Simulation summary

Q: What does HSE give for TlPbCl3 (space group R3c)?
A: The calculated direct band gap is 4.55 eV.

Q: What does HSE give for orthorhombic CsCu2Br3 (space group #63)?
A: The calculated direct band gap is 3.08 eV.
Experimentally, it has an optical gap of 3.89 eV (powder, photoluminescence excitation peak at room temperature).

Task: estimate the HSE result for KLiCdSe2 (space group P3m1).
Answer: calculated direct band gap 2.09 eV

Q: What does r²SCAN+rVV10 give for rhombohedral Re3SnAs6 (space group #166)?
A: The calculated direct band gap is 0.63 eV.

Task: estimate the HSE result for monoclinic ZnGaAsTe (space group #9).
Answer: calculated direct band gap 1.64 eV

Q: What does HSE give for CsAsSe2 (space group P21/c)?
A: The calculated direct band gap is 2.57 eV.

Q: What does r²SCAN+rVV10 give for trigonal InTe (space group #164)?
A: The calculated direct band gap is 0.51 eV.
In experiments on InTe (tetragonal TlSe-type, I4/mcm), the band gap is 0.4 eV (77 K, scanning tunnelling spectroscopy).

Q: What does HSE give for Rb2KInF6 (space group I4/m)?
A: The calculated direct band gap is 7.81 eV.

Q: What does PBE0 give for monoclinic NbOCl3·H2O (space group #11)?
A: The calculated direct band gap is 5.24 eV and the mass density is 2.29 g/cm^3.

Q: What does HSE give for CuGaS2 (space group Cm)?
A: The calculated direct band gap is 1.60 eV, the mass density is 4.31 g/cm^3 and the decomposition energy (negative if stable) is 29 meV per atom.
In the lab, CuGaS2 (I-42d) shows a density of 4.45 g/cm³ (single crystal). In the lab, CuGaS2 (chalcopyrite, I-42d) shows a band gap of 2.4 eV (direct).

Task: estimate the HSE result for MgO.
Answer: calculated direct band gap 6.56 eV, mass density 3.61 g/cm^3 and decomposition energy (negative if stable) -1505 meV per atom
In experiments on it, the band gap is 8.0 eV (NaCl type) and the density is 3.58 g/cm³ (Irtran 5).

Q: What does r²SCAN+rVV10 give for orthorhombic Rb2SbP (space group #19)?
A: The calculated direct band gap is 0.97 eV.

Q: What does r²SCAN+D4 give for rhombohedral AlTe6I3 (space group #167)?
A: The calculated direct band gap is 1.16 eV.

Q: What does HSE give for triclinic Li2TaSbO6 (space group #2)?
A: The calculated direct band gap is 5.11 eV.

Task: estimate the HSE result for Na2(H2O2)2(O2) (space group C2/m).
Answer: calculated direct band gap 4.50 eV, mass density 1.62 g/cm^3 and decomposition energy (negative if stable) 225 meV per atom

Task: estimate the HSE result for NaZnP (space group P63/mmc).
Answer: calculated direct band gap 1.93 eV